## delafossite PdCoO2
r2SCAN results
lattice constant a: 2.826 Å
lattice constant c: 17.75 Å
density: 8.006 g/cm³
mean distance to the nearest neighbour: 1.919 Å
shortest distance from Co to its first shell of neighbours: 1.893 Å
longest distance from Co to its first shell of neighbours: 1.893 Å
observed: a = 2.83, c = 17.73 Å (3R delafossite, 300 K)

## Ge5SSe2Te2 [No. 160], +2% (0001) biaxial strain
r2SCAN results
lattice constant a: 4.084 Å
lattice constant c: 52.24 Å
density: 5.337 g/cm³
mean distance to the nearest neighbour: 2.710 Å
shortest distance from Te to its first shell of neighbours: 2.794 Å
longest distance from Te to its first shell of neighbours: 3.266 Å

## Ag4Zn2InGa [Cmmm], +0.75% uniaxial strain along [001]
r2SCAN results
lattice constant a: 5.826 Å
lattice constant b: 7.863 Å
lattice constant c: 5.961 Å
density: 9.082 g/cm³
mean distance to the nearest neighbour: 2.854 Å
shortest distance from Zn to its first shell of neighbours: 2.843 Å

## Nb2Ta3 [No. 12]
r2SCAN results
lattice constant a: 13.64 Å
lattice constant b: 4.662 Å
lattice constant c: 2.868 Å
density: 13.41 g/cm³
mean distance to the nearest neighbour: 2.839 Å
β of the conventional cell: 98.31 °

## MgRuRhSi [No. 216]
r2SCAN results
lattice constant a: 5.941 Å
density: 8.123 g/cm³
mean distance to the nearest neighbour: 2.572 Å

## ScTaO4 (scandium orthotantalate) [No. 15], -3.6% (001) biaxial strain
HSE06 results
lattice constant a: 6.513 Å
lattice constant b: 10.25 Å
lattice constant c: 4.959 Å
density: 7.569 g/cm³
mean distance to the nearest neighbour: 1.933 Å
shortest distance from Sc to its first shell of neighbours: 2.101 Å

## HfAuAl [No. 216]
r2SCAN results
lattice constant a: 6.237 Å
density: 11.02 g/cm³
mean distance to the nearest neighbour: 2.701 Å
shortest distance from Al to its first shell of neighbours: 2.701 Å
longest distance from Al to its first shell of neighbours: 2.701 Å

## SrCaS2 [No. 166]
r2SCAN results
lattice constant a: 4.154 Å
lattice constant c: 20.37 Å
density: 3.139 g/cm³
mean distance to the nearest neighbour: 2.913 Å
shortest distance from S to its first shell of neighbours: 2.888 Å
longest distance from S to its first shell of neighbours: 2.991 Å

## BaSr3Zn2 [P4mm]
PBEsol results
lattice constant a: 3.927 Å
lattice constant c: 14.20 Å
density: 4.026 g/cm³
mean distance to the nearest neighbour: 3.333 Å

## ZrSnPtS6 [No. 156]
r²SCAN+rVV10 results
lattice constant a: 3.622 Å
lattice constant c: 17.01 Å
density: 5.135 g/cm³
mean distance to the nearest neighbour: 2.507 Å

## Ga2PAs [No. 11]
r2SCAN results
lattice constant a: 6.797 Å
lattice constant b: 3.924 Å
lattice constant c: 6.884 Å
density: 4.699 g/cm³
mean distance to the nearest neighbour: 2.354 Å
β of the conventional cell: 109.2 °

## BaAuSn [No. 194], -0.75% (11-20) biaxial strain
r2SCAN results
lattice constant a: 4.697 Å
lattice constant c: 9.926 Å
density: 7.872 g/cm³
mean distance to the nearest neighbour: 3.029 Å
shortest distance from Ba to its first shell of neighbours: 3.654 Å
longest distance from Ba to its first shell of neighbours: 3.698 Å

## NH4At [Imm2]
r2SCAN results
lattice constant a: 5.391 Å
lattice constant b: 7.428 Å
density: 3.659 g/cm³
mean distance to the nearest neighbour: 1.298 Å

## KGaSnS4 [No. 82], -1.5% (001) biaxial strain
r2SCAN results
lattice constant a: 6.673 Å
lattice constant c: 8.836 Å
density: 3.003 g/cm³
mean distance to the nearest neighbour: 2.418 Å
shortest distance from K to its first shell of neighbours: 3.070 Å
longest distance from K to its first shell of neighbours: 3.070 Å
observed: unstrained KGaSnS4 (cubic, Pa-3): density 3.19 g/cm³ (X-ray density)

## δ-Pd2Al3, -1% (11-20) biaxial strain
r2SCAN results
lattice constant a: 4.188 Å
lattice constant c: 5.123 Å
density: 6.216 g/cm³
mean distance to the nearest neighbour: 2.511 Å
shortest distance from Pd to its first shell of neighbours: 2.505 Å
longest distance from Pd to its first shell of neighbours: 2.920 Å
observed: unstrained Pd2Al3 (δ, P-3m1): a = 4.227, c = 5.167 Å; unstrained Pd2Al3 (P-3m1): density 6.132 g/cm³ (X-ray)

## Ag3BiSe4 [C2/m]
PBEsol results
lattice constant a: 10.95 Å
lattice constant b: 7.879 Å
lattice constant c: 4.119 Å
density: 7.932 g/cm³
mean distance to the nearest neighbour: 2.659 Å
β of the conventional cell: 90.49 °

## AlB2-type titanium diboride [No. 191]
r2SCAN results
lattice constant a: 3.025 Å
lattice constant c: 3.222 Å
density: 4.519 g/cm³
mean distance to the nearest neighbour: 1.956 Å
mean distance from B to its 3 nearest neighbours: 1.746 Å
observed: a = 3.03, c = 3.23 Å (AlB2 type), density 4.53 g/cm³ (AlB2 type (C32), X-ray density)

## K2BaMo2O8 [R-3m], -1% uniaxial strain along [1-100]
r2SCAN results
lattice constant a: 5.961 Å
lattice constant c: 21.45 Å
density: 4.012 g/cm³
mean distance to the nearest neighbour: 1.984 Å
shortest distance from K to its first shell of neighbours: 2.690 Å
longest distance from K to its first shell of neighbours: 3.126 Å

## L12 Pd3Sn [No. 221], +0.75% (111) biaxial strain
r2SCAN results
lattice constant a: 4.012 Å
density: 11.26 g/cm³
mean distance to the nearest neighbour: 2.824 Å
shortest distance from Sn to its first shell of neighbours: 2.824 Å
longest distance from Sn to its first shell of neighbours: 2.850 Å
strain normal to the (111) plane: -0.658 %
observed: unstrained Pd3Sn (Pm-3m): a = 3.978 Å (296 K, powder XRD)

## MgCdZnS3 [No. 156]
r2SCAN results
lattice constant a: 3.978 Å
lattice constant c: 9.835 Å
density: 3.675 g/cm³
mean distance to the nearest neighbour: 2.408 Å
shortest distance from Cd to its first shell of neighbours: 2.511 Å
longest distance from Cd to its first shell of neighbours: 2.535 Å

## Nb2ZnC [P63/mmc]
r2SCAN results
lattice constant a: 3.137 Å
lattice constant c: 13.63 Å
density: 7.523 g/cm³
mean distance to the nearest neighbour: 2.345 Å
shortest distance from C to its first shell of neighbours: 2.176 Å
longest distance from C to its first shell of neighbours: 2.176 Å

## MgTe (magnesium telluride) [No. 136], external pressure of 2 GPa
PBEsol results
lattice constant a: 7.509 Å
lattice constant c: 4.654 Å
density: 3.845 g/cm³
mean distance to the nearest neighbour: 2.724 Å
shortest distance from Mg to its first shell of neighbours: 2.724 Å
longest distance from Mg to its first shell of neighbours: 2.761 Å
observed: MgTe (β, wurtzite, P63mc) at ambient pressure: density 3.81 g/cm³

## Mg4BiSbN6 [Cm]
r2SCAN results
lattice constant a: 5.941 Å
lattice constant b: 10.35 Å
lattice constant c: 5.449 Å
density: 5.077 g/cm³
mean distance to the nearest neighbour: 2.038 Å
β of the conventional cell: 90.16 °

## BaAu3Ag2 [P6/mmm]
r2SCAN results
remark: doubtful
lattice constant a: 5.809 Å
lattice constant c: 4.570 Å
mean distance from the Au site to its 8 nearest neighbours: 2.869 Å

## SnSiO4 [No. 65], -3% (001) biaxial strain
r2SCAN results
lattice constant a: 6.067 Å
lattice constant b: 6.234 Å
lattice constant c: 3.016 Å
density: 6.138 g/cm³
mean distance to the nearest neighbour: 1.809 Å
shortest distance from Sn to its first shell of neighbours: 2.004 Å

## CuMnAs [No. 129], -3% (001) biaxial strain
PBEsol results
remark: not the ground state
lattice constant a: 3.433 Å
lattice constant c: 6.530 Å
density: 8.346 g/cm³
mean distance to the nearest neighbour: 2.380 Å
shortest distance from Cu to its first shell of neighbours: 2.428 Å
longest distance from Cu to its first shell of neighbours: 2.503 Å
observed: CuMnAs (P4/nmm): a = 3.82, c = 6.318 Å (film, X-ray diffraction)

## GaAl4N2P3 [I-4m2]
r2SCAN results
lattice constant a: 3.577 Å
lattice constant c: 24.57 Å
density: 3.154 g/cm³
mean distance to the nearest neighbour: 2.120 Å
shortest distance from Ga to its first shell of neighbours: 2.291 Å
longest distance from Ga to its first shell of neighbours: 2.291 Å

## LaCo2Ga2B [No. 123]
r2SCAN results
lattice constant a: 4.008 Å
lattice constant c: 5.649 Å
density: 7.450 g/cm³
mean distance to the nearest neighbour: 2.291 Å
shortest distance from Co to its first shell of neighbours: 2.004 Å
longest distance from Co to its first shell of neighbours: 2.004 Å

## Lu2BiAsO8 [C2]
r2SCAN results
lattice constant a: 7.205 Å
lattice constant b: 11.04 Å
lattice constant c: 5.066 Å
density: 8.734 g/cm³
mean distance to the nearest neighbour: 1.922 Å
β of the conventional cell: 134.0 °

## In5NP2As2 [No. 160]
r2SCAN results
lattice constant a: 4.110 Å
lattice constant c: 50.58 Å
density: 5.385 g/cm³
mean distance to the nearest neighbour: 2.464 Å
shortest distance from As to its first shell of neighbours: 2.582 Å
longest distance from As to its first shell of neighbours: 2.631 Å

## Ta2NiAl3 [No. 194]
r2SCAN results
lattice constant a: 5.087 Å
lattice constant c: 7.807 Å
density: 9.520 g/cm³
mean distance to the nearest neighbour: 2.578 Å

## CO2 (carbon dioxide) [No. 167], external pressure of 3 GPa
r²SCAN+D3(BJ) results
lattice constant a: 9.236 Å
lattice constant c: 11.40 Å
density: 2.082 g/cm³
mean distance to the nearest neighbour: 1.158 Å
shortest distance from O to its first shell of neighbours: 1.158 Å
longest distance from O to its first shell of neighbours: 1.158 Å
observed: CO2 (dry ice, Pa-3) at ambient pressure: density 1560 kg/m³, or 1.56 g/cm³